Benchmark for C8H11NO2S (P-1)

Volume: calculated: r2SCAN+rVV10 9 Å³/atom | expt.: 9.82 Å³/atom (299 K, diffraction)